DFT results

1. Sc$_4$Pt$_3$Ag [R$\bar{3}$m, rhombohedral]: DFT-r2SCAN computed energy gap 0.0 eV
2. Ba3GeO [Pnma]: DFT-HSE06 computed energy gap 0.6 eV [experiment: band gap = 0.58 eV (orthorhombic inverse perovskite, ceramic, 300 K, diffuse reflectance)]
3. Sc$_2$TiN$_3$ [C2/m, monoclinic]: DFT-r2SCAN computed energy gap 0.0 eV
4. Ga4Sb3As [P-43m]: DFT-HSE06 computed energy gap 0.5 eV [experiment: GaAs0.25Sb0.75 (alloy, F-43m): band gap = 0.68 eV (polycrystal, 300 K, optical)]
5. InGaSe$_3$ [P6$_1$, hexagonal]: r²SCANh computed energy gap 2.4 eV
6. Hf$_2$ZrN$_4$ [C2/m, monoclinic]: DFT-HSE06 computed energy gap 1.8 eV
7. InAlN$_2$ [Pmc2$_1$, orthorhombic]: evGW0 computed energy gap 2.9 eV [experiment: Al0.5In0.5N (alloy, wurtzite, P63mc): optical gap = 2.56 eV (film, sputtered on sapphire, degenerate n-type 10^20-10^21 cm-3, Burstein-Moss shifted)]
8. δ-gallium(II) selenide [P6$_3$mc, hexagonal]: r²SCAN+rVV10 computed energy gap 1.4 eV [experiment: GaSe (P63mc): band gap = 3.0 eV (film, 2 layers, 77 K, scanning tunnelling spectroscopy)]
9. SrGa$_2$B$_2$O$_7$ [Cmcm, orthorhombic]: r²SCANh computed energy gap 5.8 eV
10. Cu2MgSiTe3S [Cm]: DFT-HSE06 computed energy gap 1.7 eV
11. Sr$_3$AlP$_3$ [Cmce, orthorhombic]: DFT-HSE06 computed energy gap 1.8 eV
12. lanthanum oxytelluride (La$_2$O$_2$Te) [P$\bar{3}$m1, trigonal]: HSE06 with spin-orbit coupling computed energy gap 1.8 eV
13. gadolinium vanadate (GdVO$_4$) [I4$_1$/amd, tetragonal]: DFT-r2SCAN computed energy gap 3.4 eV
14. RbNaO [P4/nmm, tetragonal]: r²SCAN+rVV10 computed energy gap 3.0 eV
15. NaAlP$_2$S$_6$ [Fdd2, orthorhombic]: DD-RSH-CAM computed energy gap 4.7 eV
16. AgClF [C2/c, monoclinic]: DFT-HSE06 computed energy gap 1.6 eV
17. ZnMoN$_2$ [P6$_3$mc, hexagonal]: r²SCANh computed energy gap 0.6 eV
18. Al$_7$BN$_8$ [Cm, monoclinic]: DFT-HSE06 computed energy gap 5.1 eV
19. K$_2$Ti$_{12}$O$_{25}$ [P1, triclinic]: DFT-HSE06 computed energy gap 4.5 eV
20. barium orthoborate (Ba$_3$(BO$_3$)$_2$) [R$\bar{3}$c, rhombohedral]: DFT-HSE06 computed energy gap 6.0 eV
21. Ti3SnO8 [P2]: DFT-r2SCAN computed energy gap 2.4 eV
22. kesterite Ag2ZnGeS4 [I-4, #82]: DFT-HSE06 computed energy gap 2.1 eV [experiment: Ag2ZnGeS4 (tetragonal, I-42m): band gap = 2.5 eV]
23. Li$_2$Sn$_2$Se$_3$ [C2/c, monoclinic]: DD-RSH-CAM with spin-orbit coupling computed energy gap 0.9 eV
24. PdTeSe [P3m1, trigonal]: rev-vdW-DF2 computed energy gap 0.0 eV
25. MgAl$_2$SiN$_4$ [Pmn2$_1$, orthorhombic]: DFT-HSE06 computed energy gap 5.5 eV
26. CuHgSeI [Pbam, orthorhombic]: DD-r²SCANH with spin-orbit coupling computed energy gap 1.9 eV
27. Pt$_2$ZnGa$_2$ [P$\bar{3}$m1, trigonal]: r²SCAN+rVV10 computed energy gap 0.0 eV
28. NaInCl$_3$ [P$\bar{3}$1m, trigonal]: DFT-HSE06 computed energy gap 4.0 eV
29. BaZrSi3O9 [P-6c2]: DFT-HSE06 computed energy gap 6.5 eV
30. vanadium(V) oxide (V$_2$O$_5$) [Pnma, orthorhombic]: GW (G0W0 from r²SCAN) computed energy gap 3.7 eV [experiment: V2O5 (Pmmn): optical gap = 2.31 eV (powder, diffuse reflectance)]
31. monoclinic zinc metasilicate pyroxene: DFT-HSE06 computed energy gap 5.5 eV
32. Mg$_2$Ga$_2$SeS$_4$ [P$\bar{3}$m1, trigonal]: rev-vdW-DF2 computed energy gap 0.3 eV